Simulation summary

Within WC, MnCo2Al [Fm-3m] (-0.8% biaxial strain in the (001) plane) is found to have a calculated band-gap energy of 0.0 eV.

Rb2CaCl2I2 [I4/mmm, No. 139] (at 4.5 GPa) was studied in LAK, where its calculated band-gap energy equals 4.7 eV.

As measured, ZnMoO4 (P2/c) has a band gap of 3.17 eV (powder, diffuse reflectance). Within HISS, ZnMoO4 [C2/c, No. 15] is found to have a calculated band-gap energy of 5.1 eV.

SrWO4 [Cmc2_1, No. 36] was studied in HSE06, where its calculated band-gap energy equals 3.6 eV.

Within HSE06, TiSiC2 [P3m1, No. 156] is found to have a calculated band-gap energy of 1.7 eV.

Bi2InSbTe6 [Cm] was studied in rVV10 (remark: doubtful: the gap is so narrow that the bands may be crossed or inverted), where its calculated band-gap energy equals 0.1 eV.

Sc3GeSe2 [Immm, No. 71] (-3% uniaxial strain along [100]) was studied in HSE06, where its calculated band-gap energy equals 0.0 eV.

In experiments on HfO2 (amorphous), the band gap is 5.7 eV (electron energy loss spectroscopy). Within RS-DDH, orthorhombic-II HfO2 is found to have a calculated band-gap energy of 5.2 eV.